First-principles data

## Al<sub>3</sub>NiNb<sub>2</sub> (No. 194)
MACE-MPA-0 (machine-learned potential) results
elastic constant C44: 89.13 GPa
Poisson's ratio (Hill average): 0.250
longitudinal speed of sound in a polycrystal: 6.981 km/s
transverse speed of sound in a polycrystal: 4.030 km/s
elastic Debye temperature: 538.8 K

## AgIr<sub>2</sub>Mg<sub>6</sub> (No. 164)
DFT-PBEsol results
formation energy: -0.22 eV/atom

## anti-Ruddlesden–Popper Bi<sub>2</sub>Ca<sub>4</sub>O
vdW-DF-C09 results
volume: 25.6 Å³/atom

## Ag5HF4 (R-3m)
DFT-r2SCAN results
density: 7.611 g/cm³
mean distance to the nearest neighbour: 2.360 Å
lattice constant a: 3.168 Å
lattice constant c: 46.42 Å
mean distance from the Ag site to its 6 nearest neighbours: 2.403 Å

## CrCu<sub>2</sub>SiSe<sub>4</sub> (No. 31)
DFT-r2SCAN results
volume: 21.5 Å³/atom

## Pd<sub>3</sub>Cr (No. 139), at 2.5 GPa
DFT-PBEsol results
magnetic moment: 0.65 μB/atom

## PdMnFe<sub>2</sub> (No. 225)
DFT-PBEsol results
remark: doubtful
volume: 12.4 Å³/atom

## Ti<sub>2</sub>MoC (No. 63)
SG4 results
density of states within about 0.2 eV of the Fermi level: 0.707 states/eV per atom

## CaFe7O12 (Im-3), on the lattice of CaZn7O12
DFT-r2SCAN results
theoretical band gap: 0.00 eV

## CrTi5MoN7 (R3m)
BEEF-vdW results
magnetic moment: 0.15 μB/atom

## IrPd7 (Fm-3m)
GFN1-xTB (tight binding) results
bulk modulus: 158 GPa

## MoTaCr<sub>2</sub>C<sub>4</sub> (No. 25), -1.5% uniaxial strain along [010]
MACE-MPA-0 (machine-learned potential) results
energy relative to the unstrained cell: 3.345 meV/atom
uniaxial stress, positive in tension: -7.360 GPa

## Co4PdNi (Cm)
DFT-PBEsol results
magnetic moment: 1.28 μB/atom

## GaPt<sub>2</sub>YCa (No. 44)
DFT-PBEsol results
theoretical band gap: 0.00 eV

## Ni<sub>3</sub>TiSiGe (No. 187), at 4 GPa
DFT-r2SCAN results
change in volume: -2.216 %

## GaNaCl<sub>3</sub>Br (No. 8)
DFT-r2SCAN results
electron effective mass: 0.66 m_e

## ordered In<sub>0.5</sub>Ga<sub>0.5</sub>Cl<sub>3</sub> (No. 5)
DFT (LDA) results
volume: 23.2 Å³/atom

## V<sub>2</sub>Sr<sub>3</sub>O<sub>8</sub> (No. 5), +0.8% biaxial strain in the (001) plane
SOGGA11 results
remark: doubtful
hole mass (harmonic mean over directions): 2.992 m_e

## CBr<sub>4</sub> (No. 121)
DD-r²SCANH+SOC results
theoretical band gap: 5.96 eV

## MgCa<sub>2</sub>Se<sub>3</sub> (No. 71)
PET-OMat-S (machine-learned potential) results
shear modulus (Hill average): 32.20 GPa
Young's modulus (Hill average): 79.65 GPa
Poisson's ratio (Hill average): 0.237
longitudinal speed of sound in a polycrystal: 4.941 km/s
transverse speed of sound in a polycrystal: 2.901 km/s
elastic Debye temperature: 328.8 K

## Al<sub>6</sub>CoFeMn<sub>4</sub> (No. 38)
DFT-r2SCAN results
remark: doubtful
magnetic moment: 0.94 μB/atom

## AlHf<sub>7</sub>C<sub>2</sub>N<sub>2</sub> (No. 25), +1.5% biaxial strain in the (001) plane
DFT-r2SCAN results
lattice constant a: 3.316 Å
lattice constant b: 7.699 Å
lattice constant c: 7.310 Å
density: 11.82 g/cm³
mean distance to the nearest neighbour: 2.190 Å
shortest distance from Al to its first shell of neighbours: 2.010 Å

## In6AlAs6P (R3m), -2% biaxial strain in the (0001) plane
PET-MAD-S 1.6 (machine-learned potential) results
volume: 26.4 Å³/atom

## L12 PtFe<sub>3</sub> (No. 221), +4.5% uniaxial strain along [110]
v2-sregTM results
magnetic moment: 2.22 μB/atom
measured: unstrained PtFe3 (Cu3Au (L1_2) type, ordered, Pm-3m): saturation moment per atom = 2.2 μB (extrapolated to 0 K, magnetization)

## Al<sub>5</sub>CuRu<sub>4</sub> (No. 123)
DFT-PBEsol results
formation energy: -0.57 eV/atom

## In2AsSb (Aem2)
DFT-PBEsol results
formation energy: -0.12 eV/atom

## ordered Sn<sub>0.5</sub>Ge<sub>0.5</sub>Bi<sub>2</sub>Se<sub>4</sub>, 2D form, +1% biaxial strain in its plane
rev-vdW-DF2 results
energy relative to the unstrained cell: 1.276 meV/atom
mean in-plane stress, positive in tension: 1.067 N/m

## PuB<sub>6</sub> (No. 123)
TASK results
magnetic moment: 0.00 μB/atom

## ordered NaIn<sub>0.5</sub>Al<sub>0.5</sub>Se<sub>2</sub> (No. 82)
WC results
elastic constant C33: 20.08 GPa
elastic constant C44: 14.12 GPa
Poisson's ratio (Hill average): 0.347
longitudinal speed of sound in a polycrystal: 3.100 km/s
transverse speed of sound in a polycrystal: 1.501 km/s
elastic Debye temperature: 165.4 K

## AmSb (No. 166)
DFT-r2SCAN results
magnetic moment: 0.00 μB/atom

## Al<sub>3</sub>TiN<sub>4</sub> (No. 221), on the lattice of Al3InN4
DFT-PBEsol results
reflectance at 589 nm: 12.32 %
refractive index at 589 nm: 1.991
extinction coefficient at 589 nm: 0.370
refractive index at 193 nm: 2.811
extinction coefficient at 193 nm: 1.374

## Mg2BO3F (R-3c)
B3LYP results
volume: 15.9 Å³/atom
measured: Mg2BO3F (Pnma): volume = 9.69 Å³/atom (diffraction)